Calculated properties

- Co3PdNi (R3m): PET-OMat-S (machine-learned potential) mean atomic volume 11.9 Å³/atom
- Fe2Co3Ni4 (C2/m, No. 12): PBEsol+DMFT theoretical bandgap energy 0.00 eV
- L12 CoPt3: DFT (LDA) density of states within about 0.4 eV of the Fermi energy 1.383 states/eV per atom, spin polarization near EF -41.47 %, maximum site-projected spin moment 1.818 μB [experiment: ordered moment = 1.64 μB (for Co, polarized neutron diffraction)]
- Cs2Rh2NiS4 (Fmmm, No. 69): HSE03 total magnetic moment per atom 0.22 μB/atom
- Ti4AuAsN2 (P-6m2, No. 187), Sn_As, 1 in 4: DFT (r2SCAN) length of lattice vector a 3.093 angstrom, lattice parameter c 12.81 angstrom, average of the 6 shortest interatomic distances from the doping site 2.715 angstrom, change in average atomic volume 1.331 %
- V12As3P (Fm-3, No. 202): DFT (r2SCAN) density of states within about 0.4 eV of the Fermi energy 0.684 states/eV per atom, enthalpy of mixing ΔH_mix from the Pm-3n end members V3P and V3As 2.178 meV per atom
- Ag2Cu3F8 (C2/m, No. 12): PBEsol+U total magnetic moment per atom 0.15 μB/atom
- Ti2MoGe6 (C222, No. 21): r2SCAN+SOC density of states within about 0.4 eV of the Fermi energy 0.341 states/eV per atom
- BiGaO3 (Pmc21), neutral O vacancy (site 1 of 3), 30-atom cell, from the pure elements: MACE-MPA-0+D3(BJ) (machine-learned potential) E_form 4.05 eV
- AuCoO2 (R-3m, No. 166): HISS theoretical smallest direct gap 2.847 eV
- Mg4STe3 (Pmn21), Se substituting for S, 1 in 4: hybrid DFT (HSE06) theoretical largest gap near EF 3.262 eV, theoretical ε(lowest unoccupied) − ε(highest occupied) 3.262 eV
- InClBr2 (C2), sheet, 2 layers: HSEsol theoretical smallest direct gap 4.287 eV